compound	space group	case	experimental value	method	remark	calculated energy band gap [eV]
Rh$_{5}$CuAl$_{6}$(001) slab	#71	6.4 Å film	-	rev-vdW-DF2	-	0.00
Hf$_{2}$PdH$_{2}$(101) slab	#139	9.2 Å film	-	DFT-HSE06	-	0.00
CaLa$_{2}$Zn(110) slab	#99	5.2 Å film	-	rev-vdW-DF2	-	0.00
PdNi$_{4}$(100) slab	#139	8.9 Å film	-	DFT-HSE06	-	0.00
Sc$_{3}$Se$_{2}$S(100) slab	#71	7.5 Å film	-	r2SCAN+SOC	-	0.00
Ti$_{2}$TaW$_{2}$Mo$_{4}$	#12	-	-	GAM	-	0.00
AuAsTe(001) slab	#12	13.1 Å film	-	DFT-HSE06	doubtful	0.36
Ti4IrCu	P4/mmm	(110) surface, 4.2 Å film	-	DFT-HSE06	-	0.00
Sc4RhPd3	P4/mmm	-	-	DFT-r2SCAN	-	0.00
ordered In$_{0.875}$Ga$_{0.125}$Se	#160	2D slab, 1 layer	-	HISS	-	2.66
rock-salt InAs	Fm-3m	(110) surface, 8.0 Å film	InAs (F-43m): band gap = 0.42 eV (at 2 K, by photoluminescence, on a single crystal)	DFT-HSE06	-	0.00
BeHg$_{4}$S$_{2}$Se$_{3}$	#44	-	-	DFT-HSE06	-	0.51